Computed values

| formula | symmetry | case | theory | result | measured |
|---|---|---|---|---|---|
| Co₅Y | P6/mmm | - | revPBE | magnetization M 1.2 μB per atom | saturation moment per atom 1.39 μB (CaCu5 type, 4.2 K) |
| Ti₃CN₂ | P-3m1 | Mo at the Ti position (next to 6 N), 16.7% Mo | DFT (PBE) | cell length a 3.017 Å; c 7.506 Å; mean distance between the dopant and its 6 nearest neighbours 2.185 Å; change in average atomic volume 0.751 % | - |
| InCu₂ScO₄(11-20) slab | P-3m1 | 6.4 Å film | DFT-LDA | theoretical E_gap 0.7 eV | - |
| W₃V₂(110) slab | C2/m | 8.2 Å film | PET-OMat-S (machine-learned potential) | surface energy 3.2 J/m^2 | - |
| 2H-AlN(10-10) slab | - | 10.8 Å film | PBE+D4 | ionisation energy 5.6 eV | AlN (P63mc): ionisation energy 9.5 eV (air-exposed epitaxial film, unchanged after sputter and anneal, synchrotron ARUPS) |
| TaSiCSn | Pmm2 | neutral Si on the C site, 32-atom cell | DFT (PBE) | average DOS within approximately ±0.4 eV of the Fermi level 0.363 states/eV per atom | - |
| CuAu-ordered GaAlN2 | P-4m2 | neutral Ga-on-Al antisite, 32-atom cell, from the pure elements | DFT (PBEsol) | ΔEf 1.8 eV | - |
| TaSnS4 | P2/m | - | DFT-LDA | ΔHf -0.8 eV atom⁻¹ | - |
| WGeSi(110) slab | I4mm | 7.0 Å film | PET-MAD-S 1.6 (machine-learned potential) | surface energy 1.8 J/m^2 | - |
| MoSSe | P-6m2 | Sb substituting for Se, under +2% of biaxial strain in the (0001) plane, 1 in 8 | HSE06 hybrid DFT | theoretical widest DOS gap near the Fermi level EF 0.652 eV; theoretical ε(lowest unoccupied) − ε(highest occupied) 0.000 eV | MoSSe (Janus 1H monolayer, P3m1): optical gap 1.75 eV (monolayer, 77 K, photoluminescence) |
| ZnMg₇Cd₂Te₁₀ | Pm | - | DFT (PBEsol) | average electron effective mass 0.14 mₑ | - |
| Ge₃N₄ | - | thin (0001)-oriented layer, about 8 Å thick, with Sb for the outermost N | HSE06@PBE | ionisation energy 5.7 eV | - |
| Cd₃ZnMg₂O₆ | Cm | - | r2SCAN meta-GGA | average electron effective mass 0.19 mₑ | - |
| W3Ge2Si4 | Fmm2 | (010) surface, 6.9 Å film | DFT (PBE) | E_vac − EF 4.3 eV | - |
| rock-salt MgSe | Fm-3m | (001) surface, 5.4 Å film | DFT (PBEsol) | ionisation energy 5.6 eV | - |
| AuGe₂ | Fm-3m | - | MS2 | average DOS within approximately ±0.2 eV of the Fermi level 0.506 states/eV per atom; mean magnitude of the group velocity on the Fermi surface 8.779 10⁵ m/s | - |